First-principles data

PBE gives AgBiO3 (R-3) a ρ of 7.910 g cm⁻³, an average distance from each atom to its closest neighbor of 2.199 Å, a length of lattice vector a of 5.766 Å, a length of lattice vector c of 15.96 Å and a ⟨dNN⟩ (Ag site, 6-fold coordination) of 2.497 Å. In the lab, it shows a density of 8.18 g/cm³ (ilmenite-type, 296 K, from unit cell, neutron powder diffraction) and a = 5.641, c = 16.118 Å (ilmenite-type, 296 K, neutron powder diffraction).
PBE gives FeTlO₃ (R-3c, rhombohedral) (antiferromagnetic order between adjacent (0001) planes) a ρ of 8.564 g cm⁻³ and an average distance from each atom to its closest neighbor of 2.064 Å.
PBE predicts that Sn₂SSe (R-3m, rhombohedral) has a ρ of 5.481 g cm⁻³, an average distance from each atom to its closest neighbor of 2.958 Å, a length of lattice vector a of 4.213 Å, a length of lattice vector c of 20.60 Å and a ⟨dNN⟩ (Sn site, 6-fold coordination) of 2.978 Å.
PBEsol predicts that In2GaAl2Sb5 (R3m) has a ρ of 5.125 g cm⁻³, an average distance from each atom to its closest neighbor of 2.689 Å, a length of lattice vector a of 4.451 Å, a length of lattice vector c of 54.50 Å and a ⟨dNN⟩ (Sb site, 4-fold coordination) of 2.727 Å.
PBEsol gives Ni3O4 (Fd-3m) a ρ of 6.201 g cm⁻³, an average distance from each atom to its closest neighbor of 1.891 Å, a length of lattice vector a of 8.012 Å and a first-shell ⟨d⟩ at the Ni site of 1.913 Å.
PBE gives GaBAsSb (R3m, rhombohedral) a ρ of 5.635 g cm⁻³, an average distance from each atom to its closest neighbor of 2.281 Å, a length of lattice vector a of 3.322 Å, a length of lattice vector c of 25.64 Å and a ⟨dNN⟩ (B site, 4-fold coordination) of 2.113 Å.
PBE predicts that LaGe2NbO6 (Amm2) has a ρ of 4.490 g cm⁻³, an average distance from each atom to its closest neighbor of 1.936 Å, a length of lattice vector a of 7.966 Å, a b of 6.771 Å, a length of lattice vector c of 6.488 Å and a ⟨dNN⟩ (Ge site, 3-fold coordination) of 1.998 Å.
r²SCAN gives HfSnSi₂O₈ (Cm, monoclinic) a ρ of 6.600 g cm⁻³, an average distance from each atom to its closest neighbor of 1.824 Å, a length of lattice vector a of 9.036 Å, a b of 5.957 Å, a length of lattice vector c of 9.853 Å and a β angle of the conventional unit cell of 114.0 degrees.
LDA predicts that MoRe₂O₉ (P4/mmm, tetragonal) has a ρ of 6.400 g cm⁻³, an average distance from each atom to its closest neighbor of 1.869 Å, a length of lattice vector a of 3.754 Å, a length of lattice vector c of 11.27 Å and a ⟨dNN⟩ (Re site, 6-fold coordination) of 1.874 Å.
PBE predicts that NbTaK₆S₁₆ (C2, monoclinic) has a ρ of 2.567 g cm⁻³, an average distance from each atom to its closest neighbor of 2.411 Å, a length of lattice vector a of 12.76 Å, a b of 8.233 Å, a length of lattice vector c of 12.76 Å and a β angle of the conventional unit cell of 99.64 degrees.
PBEsol gives Ti₃CN₂ (I4/mmm, tetragonal) a ρ of 5.352 g cm⁻³, an average distance from each atom to its closest neighbor of 2.106 Å, a length of lattice vector a of 2.989 Å, a length of lattice vector c of 12.75 Å and a ⟨dNN⟩ (Ti site, 6-fold coordination) of 2.118 Å.
rev-vdW-DF2 predicts that PtSiCSn (R3m, rhombohedral) has a ρ of 8.960 g cm⁻³, an average distance from each atom to its closest neighbor of 2.118 Å, a length of lattice vector a of 3.296 Å, a length of lattice vector c of 41.83 Å and a first-shell ⟨d⟩ at the Pt site of 2.440 Å.
PBE+D3(BJ) predicts that WMoSe₄ (P-3m1, trigonal) has a ρ of 8.325 g cm⁻³, an average distance from each atom to its closest neighbor of 2.532 Å, a length of lattice vector a of 3.279 Å, a length of lattice vector c of 25.52 Å and a ⟨dNN⟩ (Mo site, 6-fold coordination) of 2.528 Å.
PBE gives Ni₇FePt₆ (P4/mmm, tetragonal) a ρ of 14.80 g cm⁻³, an average distance from each atom to its closest neighbor of 2.563 Å, a length of lattice vector a of 3.110 Å, a length of lattice vector c of 19.00 Å and a first-shell ⟨d⟩ at the Pt site of 2.671 Å.
PBEsol predicts that ZrSi₅C₆ (P3m1, trigonal) has a ρ of 3.747 g cm⁻³, an average distance from each atom to its closest neighbor of 1.913 Å, a length of lattice vector a of 3.140 Å, a length of lattice vector c of 15.76 Å and a ⟨dNN⟩ (Zr site, 4-fold coordination) of 2.121 Å.
LDA predicts that MoTaGeSi₃ (P4mm, tetragonal) has a ρ of 8.584 g cm⁻³, an average distance from each atom to its closest neighbor of 2.621 Å, a length of lattice vector a of 3.232 Å, a length of lattice vector c of 8.034 Å and a ⟨dNN⟩ (Ta site, 10-fold coordination) of 2.661 Å.
PBE+D3(BJ) predicts that GaB₅N₄P₂ (P3m1, trigonal) has a ρ of 3.137 g cm⁻³, an average distance from each atom to its closest neighbor of 1.669 Å, a length of lattice vector a of 2.677 Å, a length of lattice vector c of 20.62 Å and a ⟨dNN⟩ (Ga site, 3-fold coordination) of 1.808 Å.
r²SCAN gives Zr₈N₅ (P-4m2, tetragonal) a ρ of 6.819 g cm⁻³, an average distance from each atom to its closest neighbor of 2.240 Å, a length of lattice vector a of 4.564 Å, a length of lattice vector c of 9.350 Å and a first-shell ⟨d⟩ at the Zr site of 2.280 Å.
PBE predicts that HfC (P6₃mc, hexagonal) has a ρ of 9.931 g cm⁻³, an average distance from each atom to its closest neighbor of 2.173 Å, a length of lattice vector a of 3.599 Å, a length of lattice vector c of 22.72 Å and a ⟨dNN⟩ (Hf site, 4-fold coordination) of 2.180 Å. In experiments on HfC (NaCl type, Fm-3m), the density is 12.6 g/cm³.
PBEsol gives BiInScLaO₆ (Pm, monoclinic) a ρ of 6.859 g cm⁻³, an average distance from each atom to its closest neighbor of 2.115 Å, a length of lattice vector a of 5.329 Å, a b of 3.531 Å, a length of lattice vector c of 7.783 Å and a β angle of the conventional unit cell of 93.55 degrees.
PBE gives TiO₂ (R32, rhombohedral) a ρ of 1.888 g cm⁻³, an average distance from each atom to its closest neighbor of 1.825 Å, a length of lattice vector a of 8.995 Å, a length of lattice vector c of 9.023 Å and a ⟨dNN⟩ (Ti site, 4-fold coordination) of 1.825 Å. In experiments on TiO2 (α), the density is 4.14 g/cm³.
PBE gives thortveitite-type Mg₂As₂O₇ (C2/m, monoclinic) a ρ of 3.792 g cm⁻³, an average distance from each atom to its closest neighbor of 1.780 Å, a length of lattice vector a of 6.641 Å, a b of 8.685 Å, a length of lattice vector c of 4.845 Å and a β angle of the conventional unit cell of 103.4 degrees. Measurements on it find a density of 4.004 g/cm³ (thortveitite type, X-ray density) and a = 6.567, b = 8.524, c = 4.739 Å (X-ray diffraction, on the paper's own axes).
r²SCAN gives C40 TaSi₂ (P6₄22, hexagonal) a ρ of 9.095 g cm⁻³, an average distance from each atom to its closest neighbor of 2.567 Å, a length of lattice vector a of 4.783 Å, a length of lattice vector c of 6.555 Å and a ⟨dNN⟩ (Ta site, 10-fold coordination) of 2.699 Å. As measured, it has a density of 9140 kg/m³ (C40) and a = 4.784, c = 6.57 Å (hexagonal).
PBEsol gives Hf2TiO6 (P-3m1) a ρ of 9.164 g cm⁻³, an average distance from each atom to its closest neighbor of 2.104 Å, a length of lattice vector a of 3.516 Å, a length of lattice vector c of 8.479 Å and a ⟨dNN⟩ (Ti site, 8-fold coordination) of 2.099 Å.